DFT results

At the HSE06@PBE level, zinc-blende CdS (-1% axial strain in the [001] direction) shows a calculated E_g (direct) of 2.001 eV. As measured, unstrained CdS (zincblende, F-43m) has a band gap of 2.4 eV (300 K, direct).

At the r²SCAN level, Co in Fm-3m shows a bulk modulus B of 217 GPa. As measured, Co (Fm-3m) has a bulk modulus of 182 GPa (300 K).